DFT results

| formula | symmetry | system | method | remark | result | experiment |
|---|---|---|---|---|---|---|
| SnSi$_{2}$C$_{3}$ | P3m1, no. 156 | under biaxial strain of -3% in the (0001) plane | PBE | - | min. optical phonon freq. at Γ (imag. as negative) 113.9 1/cm | - |
| NiTiSi$_{4}$ | Amm2, no. 38 | - | r²SCAN | - | theoretical band gap E$_{g}$ 0.00 eV | - |
| Ti$_{2}$HfC$_{3}$ | C2/m, no. 12 | ε_[100] = +2%, uniaxial | PBEsol | - | mean density of states in a window of roughly ±0.4 eV centred on E$_{F}$ 0.164 states/eV per atom | - |
| InGdO$_{3}$ | P6$_{3}$cm, no. 185 | - | PBE+U | - | a-axis length 6.431 Å; cell length c 12.45 Å | a = 6.33, c = 12.334 Å (hexagonal) |
| Al$_{2}$ScBiO$_{6}$ | I$\bar{4}$2m, no. 121 | - | PBEsol | - | theoretical E$_{g}$ (direct) 2.603 eV | - |
| Zn$_{5}$STe$_{4}$ | R3m, no. 160 | - | SevenNet-l3i5 (machine-learned potential) | - | C44 18.01 GPa; isotropic Poisson ratio (VRH) 0.319; polycrystalline longitudinal elastic wave velocity v$_{l}$ 3.765 km/s; transverse acoustic velocity v$_{T}$ in polycrystalline form 1.941 km/s; Debye temperature from elastic wave velocities 213.8 K | - |
| TiZr$_{2}$HfSe$_{8}$ | P$\bar{4}$2m, no. 111 | - | MACE-MPA-0 (machine-learned potential) | - | C11 128.8 GPa; C12 56.44 GPa; C13 57.26 GPa; C33 124.2 GPa; C44 -46.57 GPa | - |
| CsCl-type AlRu | - | ε_[001] = +1.2%, uniaxial | SevenNet-l3i5 (machine-learned potential) | - | volume per atom 13.6 Å³/atom | unstrained AlRu (Pm-3m): volume 13.39 Å³/atom (diffraction) |
| SnSi$_{3}$ | P$\bar{4}$m2, no. 115 | - | r²SCAN | - | volume per atom 23.4 Å³/atom | - |
| SrCaF$_{4}$ | R$\bar{3}$m, no. 166 | - | PBEsol | - | density 3.849 g/cc; average nearest-neighbor distance ⟨d$_{NN}$⟩ 2.378 Å; a-axis length 3.967 Å; cell length c 19.35 Å; avg. NN distance at the Ca site (8 neighbors) 2.386 Å | - |
| CuSr$_{2}$O$_{2}$Br$_{2}$ | I4/mmm, no. 139 | under biaxial strain of -2.4% in the (100) plane | PBE+D3(BJ) | - | cell length c 16.63 Å; density 5.417 g/cc; average nearest-neighbor distance ⟨d$_{NN}$⟩ 2.450 Å; shortest Sr–X distance (X in the first shell) 2.573 Å; maximum first-shell Sr–neighbour separation r$_{max}$ 2.636 Å; strain perpendicular to the (100) plane 1.711 % | unstrained CuSr2O2Br2 (I4/mmm): a = 3.991, c = 17.136 Å (diffraction) |
| CoSbO$_{3}$ | P4mm, no. 99 | - | rev-vdW-DF2 | - | volume per atom 12.6 Å³/atom | - |
| Ni$_{2}$AuCoSi$_{4}$ | Pm, no. 6 | - | PBEsol | - | E$_{form}$ -0.43 eV atom⁻¹ | - |
| Zn3S2Te | P3m1 | - | PET-OMAD-S (machine-learned potential) | - | G$_{VRH}$ 29.55 GPa; aggregate Young's modulus Y (VRH) 76.70 GPa; C11 108.9 GPa; C12 42.01 GPa; C13 35.60 GPa; C33 124.7 GPa | - |
| CaK$_{2}$NI | P4/mmm, no. 123 | - | PET-MAD-S 1.6 (machine-learned potential) | without LO-TO splitting | highest phonon wavenumber at q = 0 (without LO–TO splitting) 388 1/cm | - |
| D023 Al$_{3}$Zr | I4/mmm, no. 139 | - | r²SCAN | - | volume per atom 17.2 Å³/atom | volume 17.28 Å³/atom (diffraction) |
| L10 NiFe | P4/mmm | -0.5% biaxial strain in the (001) plane | PBEsol | - | volume per atom 10.7 Å³/atom | unstrained NiFe (P4/mmm): volume 11.49 Å³/atom (diffraction) |
| Hf$_{2}$GeSiTe$_{2}$ | P$\bar{4}$m2, no. 115 | under biaxial strain of +2% in the (001) plane | PBE | doubtful | mean density of states in a window of roughly ±0.2 eV centred on E$_{F}$ 0.208 states/eV per atom | - |
| In$_{4}$HgMgS$_{8}$ | F$\bar{4}$3m, no. 216 | under biaxial strain of +1.5% in the (110) plane | r²SCAN | - | hole effective mass (harmonic mean over directions) 1.069 m_e; ΔE vs. the undeformed cell 4.054 meV per atom; mean biaxial stress (tension positive) 1.840 GPa | - |
| Al$_2$InGaO$_6$ | P$\bar{6}$m2, No. 187 | - | PBE | - | volume per atom 11.2 Å³/atom | - |
| Fe4SeTe3 | P4mm | -4.5% uniaxial strain along [100] | PBE+D3(BJ) | - | cell length c 12.38 Å; density 7.324 g/cc; average nearest-neighbor distance ⟨d$_{NN}$⟩ 2.481 Å; shortest Fe–X distance (X in the first shell) 2.373 Å; maximum first-shell Fe–neighbour separation r$_{max}$ 2.587 Å; mean strain normal to the load axis 1.915 % | - |
| NiRuPd$_{2}$Ge$_{2}$ | P$\bar{6}$m2, no. 187 | - | LDA | - | mean density of states in a window of roughly ±0.2 eV centred on E$_{F}$ 0.562 states/eV per atom | - |
| TaScO$_{4}$ | Cmmm, no. 65 | cell parameters taken from YTaO$_{4}$ | PBE | - | theoretical E$_{g}$ (direct) 2.587 eV | - |
| PdPt$_{5}$Ge$_{2}$Si | Amm2, no. 38 | - | MACE-MPA-0 (machine-learned potential) | - | volume per atom 15.4 Å³/atom | - |